InGaAl2N4 (P-6m2, No. 187)
functional: PBE+D3(BJ)-ATM
atomic volume: 11.7 Å³ per atom

Nb2S2SeTe (P3m1, No. 156), P3m1 order with 31% unlike pairs
functional: PBE+D3(BJ)
atomic volume: 20.9 Å³ per atom

ordered Cd0.2Zn0.8S (R3m, No. 160), -2.4% biaxial strain in the (0001) plane
functional: PET-OMAD-S (machine-learned potential)
atomic volume: 19.6 Å³ per atom

Na5LiSe6 (Amm2, No. 38)
functional: GGA-PBEsol
atomic volume: 23.9 Å³ per atom

Cd2Hg5Se7 (R3m, No. 160)
functional: r²SCAN
atomic volume: 29.5 Å³ per atom

LuTaO4 (P-4m2, No. 115)
functional: GGA-PBEsol
atomic volume: 11.0 Å³ per atom
lab value: LuTaO4 (P2/c): volume = 11.92 Å³/atom (diffraction)

NaSn2As2 (R-3m)
functional: GGA-PBEsol
atomic volume: 25.5 Å³ per atom
lab value: volume = 25.55 Å³/atom (diffraction)

IrPdSi2 (Pmc21)
functional: GGA-PBE
atomic volume: 14.8 Å³ per atom

Li2CaGeO4 (I-42m, No. 121), -1.5% biaxial strain in the (001) plane
functional: GGA-PBE
atomic volume: 11.3 Å³ per atom
lab value: unstrained Li2CaGeO4 (I-42m): volume = 10.89 Å³/atom (diffraction)

CdMnO2 (R-3m, No. 166)
functional: SevenNet-l3i5 (machine-learned potential)
atomic volume: 12.5 Å³ per atom

MgSnSeTe (P-6m2, No. 187)
functional: rev-vdW-DF2
atomic volume: 35.7 Å³ per atom

InGaNSb (P3m1, No. 156)
functional: PET-OMat-S (machine-learned potential)
atomic volume: 22.4 Å³ per atom

KLaTi2O6 (P4/mmm, No. 123)
functional: GGA-PBE
atomic volume: 12.2 Å³ per atom

Ga2AsBi (R3m)
functional: MACE-MPA-0 (machine-learned potential)
atomic volume: 28.5 Å³ per atom

InAlSe3 (R-3c), at 6 GPa
functional: GGA-PBE
atomic volume: 21.6 Å³ per atom

ordered In0.5Al0.5Sb (P-4m2, No. 115)
functional: PBEsol+D3(BJ)
atomic volume: 30.6 Å³ per atom